DFT-LDA run on alpha-Ta₂C (P-3m1) finished: cell volume per atom = 13.3 A^3/atom [experimental value: volume 13.77 Å³/atom (293 K, diffraction)]
r²SCAN+D3(BJ)-ATM run on RuSe₂ (P-3m1) finished: cell volume per atom = 19.4 A^3/atom [experimental value: RuSe2 (Pa-3): volume 17.41 Å³/atom (diffraction)]